DFT results

crystal & symmetry & system & theory & remark & result & experiment \\
\hline
tetragonal Cr$_8$Ir & I4/mmm & +1.5% [001] uniaxial strain & MVS & - & electronic density of states near the Fermi level (within about 0.2 eV) 0.994 states/eV per atom & - \\
cubic Ag$_4$PbBi & F$\bar{4}$3m & - & PBEsol & - & electronic density of states near the Fermi level (within about 0.2 eV) 0.369 states/eV per atom & - \\
tetragonal Sr$_2$LuRuO$_6$ & P4/mmm & - & MVS & not the ground state & electronic density of states near the Fermi level (within about 0.2 eV) 0.199 states/eV per atom; largest local magnetic moment (spin contribution) 2.136 μB & Sr2LuRuO6 (P21/c): ordered moment = 2.1 μB (powder, for Ru, neutron diffraction) \\
TaRh & Cmmm & - & PBEsol & doubtful: the average over energy may be far from the value at the Fermi level itself, and can even change the other way & electronic density of states near the Fermi level (within about 0.2 eV) 0.820 states/eV per atom & - \\
BeFe2Si & Fm-3m & - & OFR2 & - & electronic density of states near the Fermi level (within about 0.2 eV) 0.842 states/eV per atom; average band velocity magnitude at E$_F$ 3.687 10⁵ m/s; spin polarization ratio near the Fermi energy -60.72 %; largest local magnetic moment (spin contribution) 0.604 μB & - \\
trigonal MoPt$_3$Si$_5$ & P3m1 & - & r2SCAN & - & electronic density of states near the Fermi level (within about 0.2 eV) 0.443 states/eV per atom & - \\
tetragonal V$_4$CrCo$_3$ & P4/mmm & - & PBEsol & - & electronic density of states near the Fermi level (within about 0.2 eV) 0.990 states/eV per atom; spin polarization ratio near the Fermi energy 51.90 %; largest local magnetic moment (spin contribution) 1.202 μB & - \\
tetragonal LaV$_2$B$_2$ & I4/mmm & - & LDA & - & electronic density of states near the Fermi level (within about 0.2 eV) 1.018 states/eV per atom & - \\